Simulation summary

Cu5Ag (P4/mmm), neutral v_{Cu} (site 1 of 3), supercell of 54 atoms by r2SCAN+D4 → density of states within about 0.4 eV of the Fermi level 0.283 states/eV per atom
Sc2PtSn, (110) film, about 9 Å thick (on the ordered crystal's own axes), with Y for the outermost Sc by PBEsol → mean distance to the nearest neighbour 2.827 Å, height between the outermost atoms 7.334 Å, distance from a replaced site to the nearest atom of the rest of the film 2.880 Å
Ga3InP3As (R3m) by HSE06 → energy of formation -0.4 eV per atom
CoMnBaP2, (100)-cut slab, roughly 8 Å in thickness, outermost Mn sites occupied by Cu by r²SCAN (remark: doubtful) → work function 3.8 eV
HfNbMo2N4 (P3m1) by r²SCAN → lattice constant a 2.969 Å, lattice constant c 11.07 Å
barium zinc oxide (BaZnO2) (P3_121) by HSE06 → lattice constant a 5.887 Å, lattice constant c 6.726 Å, density 5.791 g/cm³, mean distance to the nearest neighbour 2.110 Å, mean distance from Zn to its 4 nearest neighbours 1.978 Å [experimental value: a = 5.927 Å (hexagonal, distorted low-quartz type)]
scheelite-type uranous silicate by r²SCAN (remark: doubtful: it includes the strain energy of another functional's geometry) → energy of formation -3.3 eV per atom [experimental value: USiO4 (I41/amd): formation enthalpy = -1970 kJ/mol (powder, 298 K, oxide melt solution calorimetry)]
Al4PtNiIr4Mn2Hf4 (I-42m) by LDA (remark: doubtful: it includes the strain energy of another functional's geometry) → energy of formation -0.8 eV per atom
InRhF6 (C2/m), sheet, 2 layers by r2SCAN+D3(BJ) → mean electron mass 1.56 electron masses
hexagonal Pd2Ge, Pb_{Pd} (11-fold site), dopant: Pb, 8.33% by HSE06 → density of states within about 0.4 eV of the Fermi level 0.260 states/eV per atom
Sn3TaS4Se4 (Pm) by N12 → computed band gap 0.0 eV
Sn2HgCdNa4Se8 (P-42m) by PET-OMAD-S (machine-learned potential) → volume 25 Å³ per atom